First-principles data

As measured, GdAlO3 (Pnma) has a = 5.305, b = 7.449, c = 5.254 Å (295 K, diffraction, on the paper's own axes). We ran rev-vdW-DF2 on orthorhombic GdAlO$_3$ and found that its lattice parameter a is 5.333 Å, its cell parameter along the b axis is 7.468 Å and its c is 5.260 Å.
Experimentally, SiAs2 (Pa-3) has a = 6.023 Å (diffraction). We ran r2SCAN+D3 on pyrite-type SiAs2 in Pa-3 and found that its lattice parameter a is 6.015 Å.
In experiments on YbPO4 (I41/amd), a = 6.824, c = 5.98 Å (zircon). When tetragonal YbPO$_4$ in I4$_1$/amd is calculated with B3LYP, the lattice parameter a is 6.886 Å and the c is 6.021 Å.
In experiments on Ni3TeO6 (R3), a = 5.109, c = 13.767 Å (292 K, diffraction). When rhombohedral Ni$_3$TeO$_6$ in R3 is calculated with PBE+D3 (remark: D3 may have made this false), the lattice parameter a is 5.118 Å and the c is 13.838 Å.
Experiment gives Na3Li(SO4)2·6H2O (R3c) a = 8.44, c = 30.19 Å. When rhombohedral Na$_3$Li(SO$_4$)$_2$·6H$_2$O in R3c is calculated with vdW-DF-cx, the lattice parameter a is 8.455 Å and the c is 30.436 Å.
In the lab, Bi12TiO20 (I23) shows a = 10.175 Å. When sillenite Bi$_{12}$TiO$_{20}$ is calculated with DFT-HSE06, the lattice parameter a is 10.240 Å.
Experiment gives V3Sn (Pm-3n) a = 4.99 Å (polycrystal, powder X-ray diffraction). We ran r2SCAN+D4 on A15 V$_3$Sn in Pm$\bar{3}$n and found that its lattice parameter a is 5.010 Å.
As measured, MnNb2O6 (Pbcn) has a = 14.424, b = 5.761, c = 5.084 Å (diffraction, on the paper's own axes). When manganocolumbite (MnNb$_2$O$_6$) is calculated with r2SCAN+U, the lattice parameter a is 14.459 Å, the cell parameter along the b axis is 5.786 Å and the c is 5.080 Å.
When CsGeI3 (R3m) is measured, a = 8.358, c = 10.61 Å (293 K, diffraction). When rhombohedral CsGeI$_3$ is calculated with DFT-r2SCAN, the lattice parameter a is 8.443 Å and the c is 10.825 Å.
As measured, Zn2Mo3O8 (P63mc) has a = 5.759, c = 9.903 Å (diffraction). We ran optB88-vdW on Zn2Mo3O8 in P63mc and found that its lattice parameter a is 5.805 Å and its c is 9.981 Å.
When La4Cu6MnS10 in P-1 is calculated with vdW-DF3-opt2, the lattice parameter a is 6.511 Å, the cell parameter along the b axis is 7.289 Å, the c is 8.785 Å, the interaxial angle alpha is 83.35 degrees, the crystallographic angle β is 74.33 degrees and the γ is 89.87 degrees.
In the lab, Nd2Zr2O7 (Fd-3m) shows a = 10.661 Å (pyrochlore). We ran BLYP on pyrochlore Nd$_2$Zr$_2$O$_7$ and found that its lattice parameter a is 10.873 Å.
Measurements on LiNO3 (R-3c) find a = 4.68, c = 15.23 Å (G0_1 type). We ran DFT-HSE06 on lithium nitrate (LiNO3) in R-3c and found that its lattice parameter a is 4.697 Å and its c is 15.270 Å.
When B33 HfPt in Cmcm is calculated with DFT-PBE, the lattice parameter a is 3.398 Å, the cell parameter along the b axis is 10.351 Å and the c is 4.306 Å.
In experiments on Ba2BiInSe5 (Cmc21), a = 4.328, b = 19.117, c = 13.181 Å (293 K, diffraction, on the paper's own axes). When orthorhombic Ba$_2$BiInSe$_5$ in Cmc2$_1$ is calculated with PBE0, the lattice parameter a is 4.324 Å, the cell parameter along the b axis is 19.298 Å and the c is 13.338 Å.
When ErCl3 in C2/m is calculated with vdW-DF-cx, the lattice parameter a is 6.742 Å, the cell parameter along the b axis is 11.654 Å, the c is 6.481 Å and the crystallographic angle β is 110.22 degrees.
When GeS2 (Fdd2) is measured, a = 11.66, b = 22.34, c = 6.86 Å (diffraction, on the paper's own axes). We ran vdW-DF2 on orthorhombic GeS$_2$ and found that its lattice parameter a is 12.252 Å, its cell parameter along the b axis is 23.435 Å and its c is 7.069 Å.
In the lab, Ag2WO4 (Fd-3m) shows a = 9.335 Å (powder X-ray diffraction). We ran DFT-PBE on gamma-Ag2WO4 in Fd-3m and found that its lattice parameter a is 9.483 Å.
When Eu2ZnGe2OS6 (P-421m) is measured, a = 9.397, c = 6.159 Å (powder XRD). We ran RPBE on Eu2ZnGe2OS6 in P-421m and found that its lattice parameter a is 9.593 Å and its c is 6.294 Å.
Experimentally, Co2Al5 (P63/mmc) has a = 7.68 Å (hP28). We ran B3LYP on hexagonal Co$_2$Al$_5$ in P6$_3$/mmc and found that its lattice parameter a is 7.652 Å and its c is 7.578 Å.
When monoclinic Mg$_7$Si$_4$O$_{14}$(OH)$_2$ in C2 is calculated with r2SCAN0, the lattice parameter a is 10.123 Å, the cell parameter along the b axis is 11.526 Å, the c is 5.635 Å and the crystallographic angle β is 126.35 degrees.
Measurements on LaPd3 (Pm-3m) find a = 4.225 Å (diffraction). When L12 LaPd3 in Pm-3m is calculated with r2SCAN+rVV10, the lattice parameter a is 4.178 Å.
Experiment gives YB4 (P4/mbm) a = 7.09, c = 4.01 Å (tetragonal D1e). When YB4 in P4/mbm is calculated with DFT-PBE, the lattice parameter a is 7.102 Å and the c is 4.022 Å.
Experiment gives Ni3V2O8 (Cmce) a = 5.932, b = 11.385, c = 8.239 Å (299 K, diffraction, on the paper's own axes). We ran DFT-r2SCAN on kagome-staircase Ni$_3$V$_2$O$_8$ and found that its lattice parameter a is 5.876 Å, its cell parameter along the b axis is 11.369 Å and its c is 8.194 Å.